{"compound": "SnSi5C6", "space_group": "Pm", "system": "-0.75% biaxial strain in the (001) plane", "method": "GGA-PBEsol", "electron band mass [m0]": 0.29}
{"compound": "ordered AlSe0.5S0.5", "space_group": "#187", "system": "biaxial ε∥ = +1.6%, (0001) plane", "method": "PBE+D3(BJ)", "average volume per atom [Å³/atom]": 23.5}
{"compound": "BeY2P2S", "space_group": "#187", "method": "r²SCAN", "average volume per atom [Å³/atom]": 25.1}
{"compound": "RuIrSi4", "space_group": "#123", "method": "PET-OMat-S (machine-learned potential)", "B0 [GPa]": 173}
{"compound": "In2GaAlAs4", "space_group": "#160", "system": "-2.25% uniaxial strain parallel to [0001]", "method": "GFN1-xTB (tight binding)", "average volume per atom [Å³/atom]": 24.3}
{"compound": "Sr2HfTiO6", "space_group": "Pmm2", "method": "GGA-PBE", "lowest zone-centre optic mode frequency (negative when imaginary) [cm^-1]": -171.9}
{"compound": "Pb2SbVO6", "space_group": "#25", "method": "GGA-PBE", "total magnetic moment per atom [μ_B/atom]": 0.07}
{"compound": "ordered In0.5Al0.5N", "space_group": "#156", "system": "cell parameters taken from GaAlN2", "lab value": "In0.5Al0.5N (alloy, wurtzite, P63mc): optical gap = 2.56 eV (film, sputtered on sapphire, degenerate n-type 10^20-10^21 cm-3, Burstein-Moss shifted)", "method": "PBE0@PBE", "calculated minimum vertical band gap [eV]": 2.748}
{"compound": "SrTiO3", "space_group": "#99", "lab value": "SrTiO3 (perovskite): band gap = 3.2 eV (n-type anode, band-gap light photon energy)", "method": "PBE+U", "calculated bandgap energy [eV]": 2.19}
{"compound": "ordered Ga0.5Al0.5N", "space_group": "#216", "method": "MACE-MPA-0 (machine-learned potential)", "ΔEf [eV/atom]": -0.99}
{"compound": "Li2MgMn3O8", "space_group": "#166", "system": "biaxial ε∥ = -1.6%, (0001) plane", "lab value": "unstrained Li2MgMn3O8 (cation-ordered cubic spinel, P4332): ordered moment = 3 μB (powder, for Mn, 1.8 K, SQUID magnetisation isotherm up to 7 T)", "method": "GGA-PBE", "largest local magnetic moment (spin contribution) [μ_B]": 2.772, "strain energy Es [meV per atom]": 5.400, "avg. in-plane stress (+ = tension) [GPa]": -5.080}
{"compound": "AsAlO3", "space_group": "#160", "method": "SevenNet-l3i5+D3(BJ) (machine-learned potential)", "lowest zone-centre optic mode frequency (negative when imaginary) [cm^-1]": 249.5}
{"compound": "Co3Ni2Si10", "space_group": "C2/m", "method": "MACE-MPA-0 (machine-learned potential)", "ΔEf [eV/atom]": -0.46}
{"compound": "MgCd3S2Te2", "space_group": "#156", "method": "PET-OMAD-S (machine-learned potential)", "lowest zone-centre optic mode frequency (negative when imaginary) [cm^-1]": 25.45}
{"compound": "LaLuO3", "space_group": "#156", "method": "RPBE", "remark": "doubtful: it includes the strain energy of another functional's geometry", "ΔEf [eV/atom]": -3.18}
{"compound": "ZrNbMn", "space_group": "#74", "system": "+1.6% uniaxial strain parallel to [001]", "method": "GGA-PBE", "cell length a [Å]": 5.262, "b [Å]": 5.490, "unit-cell edge length c [Å]": 7.206, "volumetric mass density [g/cm³]": 7.629, "average nearest-neighbor distance [Å]": 2.729, "min. Nb–1NN distance [Å]": 2.619}
{"compound": "fluorite-type CoSi2", "space_group": "Fm-3m", "system": "at 4 GPa", "lab value": "CoSi2 (Fm-3m) at ambient pressure: volume = 12.87 Å³/atom (diffraction)", "method": "rSCAN", "average volume per atom [Å³/atom]": 12.3}
{"compound": "AlAs", "lab value": "smallest direct gap = 2.9 eV (300 K)", "method": "LDA", "calculated minimum vertical band gap [eV]": 2.097}
{"compound": "HgMg3S2Se2", "space_group": "#156", "method": "GGA-PBEsol", "remark": "doubtful", "ε∞ (isotropic average)": 5.696, "polarization-averaged long-wavelength refractive index": 2.387}
{"compound": "IrPtSi2", "space_group": "#31", "system": "+3% shear, axes [010] and [100]", "method": "GGA-PBE", "DOS near EF (about ±0.2 eV) [states/eV per atom]": 0.129}
{"compound": "1T-MoTe2", "space_group": "#164", "method": "LDA (VWN)", "DOS near EF (about ±0.2 eV) [states/eV per atom]": 0.388, "mean magnitude of the group velocity on the Fermi surface [10⁵ m/s]": 3.299}
{"compound": "KNaFeF4", "space_group": "#38", "system": "cell parameters taken from KNaMnF4", "method": "PBEsol+U", "largest local magnetic moment (spin contribution) [μ_B]": 3.385}
{"compound": "In2Ga2SeTe3", "space_group": "#42", "system": "biaxial ε∥ = -3%, (100) plane", "method": "r²SCAN", "cell length a [Å]": 7.142, "b [Å]": 11.40, "unit-cell edge length c [Å]": 11.28, "volumetric mass density [g/cm³]": 6.006, "average nearest-neighbor distance [Å]": 2.869, "min. In–1NN distance [Å]": 2.621}
{"compound": "FeCdSb2S2", "space_group": "#6", "method": "SevenNet-l3i5 (machine-learned potential)", "lowest zone-centre optic mode frequency (negative when imaginary) [cm^-1]": 51.79}